monoclinic CuCo$_2$CrO$_4$ in C2/m, No. 12 was studied in PET-OMat-S (machine-learned potential), where its compression modulus equals 156 GPa.
Ta2WC3 in C2/m was studied in PBEsol, where its compression modulus equals 360 GPa.
Within PBEsol, trigonal Hf$_2$NbO$_6$ in P$\bar{3}$m1, No. 164 is found to have an a-axis lattice constant of 3.525 Å, a lattice parameter c of 8.703 Å, a mass per unit volume of 9.679 g/cm3, a mean nearest-neighbour (NN) spacing of 2.158 Å, a minimum first-shell distance around Nb of 2.153 Å and a maximum first-shell bond length around niobium of 2.154 Å.
Within rigid-ion Morse (force field), cubic ordered Mg$_{0.75}$Zn$_{0.25}$O in Pm$\bar{3}$m, No. 221 (+0.8% biaxial strain parallel to (001)) is found to have a total energy per atom referenced to zero strain of 1.198 meV atom⁻¹ and a mean in-plane stress σ$_∥$ (positive = tensile) of 2.488 GPa.
Within MACE-MPA-0+D3(BJ) (machine-learned potential), tetragonal YAlN$_2$ in P$\bar{4}$m2, No. 115 (remark: without LO-TO splitting) is found to have a highest phonon wavenumber at q = 0 (without LO–TO splitting) of 585 1/cm.
rhombohedral CuAsTe$_2$ in R$\bar{3}$m, No. 166 was studied in WC (remark: doubtful), where its ⟨v$_F$⟩ equals 7.973 10⁵ m/s.
Zr2Si3C5 in R3m was studied in r2SCAN, where its reciprocal of the direction-averaged inverse hole effective mass equals 0.239 mₑ.
Within r2SCAN, GaSc2BN4 in Pm is found to have a conduction-band effective mass of 0.83 mₑ.
In the lab, TiO2 (I41/amd) shows a band gap of 3.2 eV (anatase). Within PBE0, anatase TiO2 in I41/amd is found to have a theoretical energy band gap of 4.4 eV.
Within LDA, SnO in Cmc21 (remark: doubtful: it relaxed to a cell whose proportions differ from the given one's by over 8%) is found to have a reciprocal of the direction-averaged inverse hole effective mass of 0.753 mₑ.
Within LAK, orthorhombic ScLuTa$_2$O$_8$ in Imm2, No. 44 (remark: doubtful: it includes the strain energy of another functional's geometry) is found to have a formation enthalpy of -3.6 eV/atom.
orthorhombic Ga$_3$P$_2$As in Imm2, No. 44 was studied in PET-OMAD-S+D3(BJ) (machine-learned potential), where its volume per atom equals 20 Å³/atom.
nickeline (NiAs) in P63/mmc was studied in SCAN, where its density of electronic states g(E) within roughly 0.2 eV on either side of the Fermi level equals 0.505 states/eV per atom and its ⟨v$_F$⟩ equals 5.896 10⁵ m/s.
In experiments on unstrained LiIrGa2 (Fm-3m), the volume is 13.53 Å³/atom (diffraction). Within SevenNet-0 (machine-learned potential), cubic LiIrGa$_2$ in Fm$\bar{3}$m, No. 225 (-1.5% biaxial strain parallel to (001)) is found to have a volume per atom of 14 Å³/atom.
tetragonal Ti$_2$Nb$_2$CN$_3$ in I4/mmm, No. 139 (+1.2% shear deformation between [110] and [001]) was studied in PET-MAD-S 1.6 (machine-learned potential), where its total energy per atom referenced to zero strain equals 0.408 meV atom⁻¹ and its tangential stress equals 1.068 GPa.
Within PET-OMAD-S (machine-learned potential), Sn3Si5 in C2/c is found to have a compression modulus of 63 GPa.
Within LDA (VWN), tetragonal YN in P4/nmm, No. 129 (remark: doubtful: it includes the strain energy of another functional's geometry) is found to have an energy relative to the rock-salt phase of 499.3 meV atom⁻¹.
TiFePdSi2 in I-4m2 was studied in WC, where its density of electronic states g(E) within roughly 0.2 eV on either side of the Fermi level equals 0.670 states/eV per atom.
spinel Y$_2$CdSe$_4$ was studied in PBEsol, where its volume per atom equals 28 Å³/atom.
monoclinic Pt$_2$Co$_2$SiPd$_3$ in Pm, No. 6 was studied in r2SCAN+rVV10, where its total magnetic moment per atom equals 0.6 μ_B/atom.
As measured, Ba2TiZrO6 (alloy, Pm-3m) at ambient pressure has a band gap of 3.3 eV (diffuse reflectance). Within HSE03, tetragonal Ba$_2$TiZrO$_6$ in P4/mmm, No. 123 (at p = 6 GPa) is found to have a theoretical energy band gap of 3.0 eV.
tetragonal HfZr$_2$SnS$_8$ in I$\bar{4}$, No. 82 (at p = 2 GPa) was studied in HSE06@PBE, where its theoretical smallest direct gap equals 2.227 eV.
Sn in P63/mmc (+1.6% biaxial strain in the (11-20) plane, other dimensions held) was studied in PBEsol, where its mean nearest-neighbour (NN) spacing equals 2.854 Å, its minimum first-shell distance around Sn equals 2.854 Å and its maximum first-shell bond length around tin equals 2.883 Å.
monoclinic In$_2$GaPAs$_2$ in Cm, No. 8 (+2% biaxial strain parallel to (001)) was studied in PBEsol, where its total energy per atom referenced to zero strain equals 6.400 meV atom⁻¹ and its mean in-plane stress σ$_∥$ (positive = tensile) equals 1.980 GPa.
Within LDA, monoclinic BiSbS$_3$ in C2, No. 5 (remark: doubtful: it relaxed to a cell whose proportions differ from the given one's by over 8%) is found to have a volume per atom of 23 Å³/atom.
tetragonal Nb$_2$TaRu$_3$ in P4/mmm, No. 123 was studied in rVV10, where its density of electronic states g(E) within roughly 0.2 eV on either side of the Fermi level equals 1.026 states/eV per atom.
tetragonal Hf$_2$ZrTiSe$_8$ in I$\bar{4}$2m, No. 121 was studied in PBE, where its formation enthalpy equals -1.0 eV/atom.
Within optB88-vdW, NiAs-type NiTe in P63/mmc is found to have a density of electronic states g(E) within roughly 0.2 eV on either side of the Fermi level of 0.641 states/eV per atom and a ⟨v$_F$⟩ of 4.733 10⁵ m/s.
orthorhombic Sr$_2$OF$_2$ in Cmmm, No. 65 was studied in PBEsol, where its frequency of the lowest Γ-point optical mode (negative values denote imaginary frequencies) equals -64.54 1/cm.
trigonal WMo$_3$Se$_2$Te$_6$ in P3m1, No. 156 (+4.5% biaxial strain parallel to (0001)) was studied in rev-vdW-DF2, where its total energy per atom referenced to zero strain equals 45.12 meV atom⁻¹ and its mean in-plane stress σ$_∥$ (positive = tensile) equals 6.188 GPa.
Within HSE06, an atomically thin sheet of ordered Sn$_{0.5}$Ge$_{0.5}$Se (uniaxially strained by +2% along a shortest lattice vector, transverse dimensions unchanged) (remark: doubtful: the k-points may have missed a band edge, or a crossing of bands) is found to have a theoretical smallest direct gap of 1.756 eV.
hexagonal ordered Si$_{0.5}$Sn$_{0.5}$ in P6$_3$mc, No. 186 (+1% biaxial strain parallel to (0001), zero out-of-plane strain) was studied in LDA, where its frequency of the lowest Γ-point optical mode (negative values denote imaginary frequencies) equals 43.42 1/cm.